crystal, space group, case, experimental value, functional, volume [Å³ per atom]
fcc K, -, -, "K (Im-3m): volume = 72.23 Å³/atom (78 K, diffraction)", RPBE, 67.0
InGaPSb, P4mm, -, -, optB88-vdW, 26.4
tetragonal Pt2GeSi, "P4/mmm, tetragonal", -, -, DFT-PBEsol, 15.2
MgSc3B8, P6/mmm, -, -, DFT-PBEsol, 9.8
wurtzite InN, "P63mc, hexagonal", pressurized to 20 GPa, InN (P63mc) at ambient pressure: volume = 15.39 Å³/atom (diffraction), PBEsol+D3(BJ), 13.8
fluorite-type BaF2, -, uniaxial strain ε = -2.4% along [001], unstrained BaF2 (Fm-3m): volume = 19.86 Å³/atom (diffraction), WC, 19.4
rhombohedral NaSbN2, "R-3m, rhombohedral", -, -, DFT-PBEsol, 12.6
defect chalcopyrite CdIn2Se4, I-4, -, -, DFT (LDA), 26.8
cubic C, "Fd-3m, cubic", -, "volume = 5.67 Å³/atom (313 K, diffraction)", rev-vdW-DF2, 5.7
trigonal SnSi3, "P3m1, trigonal", (0001) plane strained biaxially by -2.4%, -, DFT-r2SCAN, 22.5
B2 RhIn, -, -, volume = 16.32 Å³/atom (diffraction), DFT-PBEsol, 16.2
SrLaBi, Imm2, -, -, SevenNet-0 (machine-learned potential), 37.1
B2 IrAl, Pm-3m, -, -, BLYP, 14.4
L10 PtZn, P4/mmm, at 5 GPa, PtZn (P4/mmm) at ambient pressure: volume = 14.40 Å³/atom (diffraction), DFT-PBEsol, 13.7
MoP2, P6/mmm, -, -, DFT-PBEsol, 13.5
hexagonal TiMoN2, "P-6m2, hexagonal", -, -, MACE-MPA-0 (machine-learned potential), 9.8